{"formula": "rhombohedral Ag4Co3IrTe8", "sg": "#166", "xc": "MACE-MPA-0 (machine-learned potential)", "bulk modulus K [GPa]": 59}
{"formula": "orthorhombic Mg2FeGa3", "sg": "#63", "xc": "PET-OMat-S (machine-learned potential)", "bulk modulus K [GPa]": 90}
{"formula": "triclinic MgCd3HgSeTe4", "sg": "#1", "xc": "PET-OMat-S+D3(BJ) (machine-learned potential)", "bulk modulus K [GPa]": 41}
{"formula": "cubic CaCu3Si4O12", "sg": "#204", "xc": "MACE-MPA-0 (machine-learned potential)", "bulk modulus K [GPa]": 247}
{"formula": "tetragonal YCuP", "sg": "#109", "xc": "MACE-MPA-0 (machine-learned potential)", "bulk modulus K [GPa]": 107}
{"formula": "hexagonal BaMn2Al9", "sg": "#191", "xc": "SevenNet-0 (machine-learned potential)", "bulk modulus K [GPa]": 77}
{"formula": "monoclinic CuGeO3", "sg": "#12", "xc": "rVV10", "remark": "not the ground state", "bulk modulus K [GPa]": 66, "experiment": "CuGeO3 (Pmma): bulk modulus = 40 GPa (energy-dispersive synchrotron X-ray diffraction)"}
{"formula": "Sc3Ir2NiSn3", "sg": "P-62m", "xc": "PET-OMat-S (machine-learned potential)", "bulk modulus K [GPa]": 119}
{"formula": "tetragonal Co2Pt3Cu", "sg": "#123", "xc": "DFT (PBEsol)", "bulk modulus K [GPa]": 242}
{"formula": "cubic ZrIrCuAl", "sg": "#216", "xc": "DFT (PBEsol)", "bulk modulus K [GPa]": 181}
{"formula": "cubic IrIn2", "sg": "#225", "xc": "PET-OMat-S (machine-learned potential)", "bulk modulus K [GPa]": 101}
{"formula": "powellite (CaMoO4)", "xc": "r2SCAN meta-GGA", "bulk modulus K [GPa]": 85, "experiment": "bulk modulus = 81 GPa (powellite, single crystal, 298 K, adiabatic)"}
{"formula": "orthorhombic Co5Si3", "sg": "#65", "xc": "DFT (PBEsol)", "bulk modulus K [GPa]": 256}
{"formula": "rhombohedral Cu3AgGe4P4S4", "sg": "#160", "xc": "PET-MAD-S 1.6 (machine-learned potential)", "bulk modulus K [GPa]": 74}
{"formula": "monoclinic Zr2VN2", "sg": "#12", "xc": "MACE-MPA-0 (machine-learned potential)", "bulk modulus K [GPa]": 208}
{"formula": "rhombohedral Mo3PdSe8", "sg": "#148", "xc": "SevenNet-l3i5 (machine-learned potential)", "bulk modulus K [GPa]": 117}
{"formula": "trigonal RaCoO6At", "sg": "#149", "xc": "PET-MAD-S 1.6 (machine-learned potential)", "bulk modulus K [GPa]": 86}
{"formula": "tetragonal TaNbC2", "sg": "#141", "xc": "DFT (PBEsol)", "bulk modulus K [GPa]": 333}
{"formula": "monoclinic Bi2InSbSTe5", "sg": "#6", "xc": "PET-OMAD-S+D3(BJ) (machine-learned potential)", "bulk modulus K [GPa]": 45}
{"formula": "monoclinic Ba4SrMg3Si4", "sg": "#6", "xc": "MACE-MPA-0 (machine-learned potential)", "bulk modulus K [GPa]": 37}
{"formula": "monoclinic Pt5Ni", "sg": "#6", "xc": "MACE-MPA-0 (machine-learned potential)", "bulk modulus K [GPa]": 225}
{"formula": "tetragonal CaMg4Au2", "sg": "#136", "xc": "DFT (PBEsol)", "bulk modulus K [GPa]": 54}
{"formula": "tetragonal Ti4MoIr3", "sg": "#139", "xc": "DFT (PBEsol)", "bulk modulus K [GPa]": 237}
{"formula": "monoclinic Ag2HgGeSSe3", "sg": "#8", "xc": "PET-MAD-S 1.6+D3(BJ) (machine-learned potential)", "bulk modulus K [GPa]": 44}